CaC2 (P-1): calculated and measured properties

### Volume
| source | value | notes |
|---|---|---|
| LDA | 14.78 Å³/atom | calculated |
| PBEsol | 15.4 Å³/atom | calculated |
| r2SCAN+rVV10 | 15.81 Å³/atom | calculated |
| WC | 15.59 Å³/atom | calculated |
| PET-OMAD-S (machine-learned potential) | 15.49 Å³/atom | calculated |
| measured | 16.32 Å³/atom | diffraction |